Calculated properties

Au2GaInO4 (space group C2/m), -3% uniaxial strain along [001], other dimensions held | PBEsol | N(E) within ~0.2 eV of EF: 0.114 states/eV per atom | energy relative to the unstrained structure: 8.586 meV/atom | axial stress under uniaxial loading (tensile positive): -6.731 GPa
wurtzite indium(III) antimonide (space group P63mc) | PET-OMAD-S (machine-learned potential) | volume: 34.6 A^3/atom; vs measured: InSb (F-43m): volume = 33.98 Å³/atom (diffraction)